Simulation summary

Calculations on Fe8As (space group R-3) (transition: Curie) with r²SCAN linear response, Monte Carlo yield a Curie temperature from linear response of 1548 K.
Calculations on CuRhF6 (space group R-3) (transition: Curie) with PBE linear response, Monte Carlo yield a Curie temperature from linear response of 276 K.
Calculations on Cu2MnO3 (space group Cmc21) (transition: Curie) with PBE linear response, Monte Carlo yield a Curie temperature from linear response of 350 K.
With PBE linear response, Monte Carlo, we obtain for Fe2AlB2 (space group Cmmm) (transition: Curie) a Curie temperature from linear response of 413 K. Experiment gives it a Curie temperature of 280 K (from an Arrott plot, on a polycrystal).
Calculations on Ba2CrRuO6 (space group P63mc) (transition: Curie) with r²SCAN linear response, Monte Carlo yield a Curie temperature from linear response of 626 K.
Calculations on ScHfFe4 (space group F-43m) (transition: Curie) with PBE linear response, Monte Carlo yield a Curie temperature from linear response of 825 K.
With r²SCAN linear response, Monte Carlo, we obtain for Fe3O2F5 (space group P-1) (transition: Curie) a Curie temperature from linear response of 614 K.
With r²SCAN linear response, Monte Carlo, we obtain for NiMn2FeO6 (space group R3) (transition: Curie) a Curie temperature from linear response of 524 K.
Calculations on Ac4NiMn3O12 (space group R-3) (transition: Curie) with r²SCAN+U linear response, Monte Carlo yield a Curie temperature from linear response of 472 K.
Calculations on bcc Fe (space group Im-3m) (transition: Curie) with PBE linear response, Monte Carlo yield a Curie temperature from linear response of 772 K. In the lab, it shows a Curie temperature of 770 °C (99% Fe).
With r²SCAN linear response, Monte Carlo, we obtain for Sr2CrOsO6 (space group R-3) (transition: Curie) a Curie temperature from linear response of 546 K. Measurements on it find a Curie temperature of 725 K (roughly, by SQUID magnetometry, on a polycrystal).
Calculations on Cu3Ge4ReO12 (space group R-3) (transition: Curie) with r²SCAN linear response, Monte Carlo yield a Curie temperature from linear response of 260 K.
Calculations on α-MnAs (space group P63/mmc) (transition: Curie) with r²SCAN linear response, Monte Carlo yield a Curie temperature from linear response of 713 K. Measurements on it find a Curie temperature of 318 K (B8).
With r²SCAN linear response, Monte Carlo, we obtain for Mn2Se2S (space group C2/m) (transition: Curie) a Curie temperature from linear response of 492 K.
Calculations on CaMnTc2O6 (space group R3) with r²SCAN linear response, Monte Carlo yield a Curie temperature from linear response of 537 K.
Calculations on MnPdAs (space group P4/nmm) (transition: Curie) with PBE linear response, Monte Carlo yield a Curie temperature from linear response of 445 K. Experiment gives MnPdAs (Fe2P type, P-62m) a Curie temperature of 230.6 K (zero-pressure value from quadratic fit to Tc versus pressure, ac magnetic permeability).